DFT results

| compound | space group | case | experiment | functional | remark | average volume per atom [Å³/atom] |
|---|---|---|---|---|---|---|
| cubic Mo | Im3̄m, #229 | +1.2% uniaxial strain along [001] | unstrained Mo (Im-3m): volume = 15.59 Å³/atom (diffraction) | SG4 | - | 15.4 |
| rhombohedral BiNi₂GaO₆ | R3, #146 | - | - | PBEsol | - | 10.4 |
| tetragonal Ti₄Co₅Al | P4/mmm, #123 | - | - | PBEsol | - | 12.4 |
| hexagonal TiAgAl | P6₃/mmc, #194 | - | - | SG4 | - | 16.2 |
| orthorhombic Lu₃Pb₇ | Cmmm, #65 | - | - | HSE06 | - | 27.8 |
| monoclinic Sn₂Cd₄Se₃Te₃ | Cm, #8 | - | - | r²SCAN | - | 32.8 |
| antiperovskite Sc3InN | Pm-3m | +1.5% uniaxial strain along [001] | unstrained Sc3InN (Pm-3m): volume = 17.60 Å³/atom (diffraction) | TPSS | - | 17.8 |
| cubic CoV | Pm3̄m, #221 | -1% uniaxial strain along [110] | - | LAK | - | 12.7 |
| tetragonal ScRhSnAl₄ | P4/mmm, #123 | +1% biaxial strain in the (100) plane | - | PBEsol | - | 17.9 |
| rhombohedral Ga₃AlNSb₃ | R3m, #160 | - | - | PBEsol | - | 24.4 |
| rhombohedral ordered GeSe₀.₇₅Te₀.₂₅ | R3m, #160 | - | - | PBEsol | - | 26.2 |
| ScPt6Ag | P4/mmm | +0.8% biaxial strain in the (001) plane | - | LDA | - | 15.1 |
| Al2GaP2As | I4mm | +1% biaxial strain in the (110) plane | - | r²SCAN | - | 17.2 |
| trigonal InGa₃Sb₂As₂ | P3m1, #156 | +2.4% uniaxial strain along [1-100] | - | PET-MAD-S 1.6 (machine-learned potential) | - | 27.6 |
| Sr2LuFeO6 | Fm-3m | +2% biaxial strain in the (001) plane | - | PBEsol | not the ground state | 12.9 |
| rhombohedral AgBiSe₂ | - | at 1.5 GPa | AgBiSe2 (R-3m) at ambient pressure: volume = 24.77 Å³/atom (diffraction) | MACE-MPA-0 (machine-learned potential) | - | 24.7 |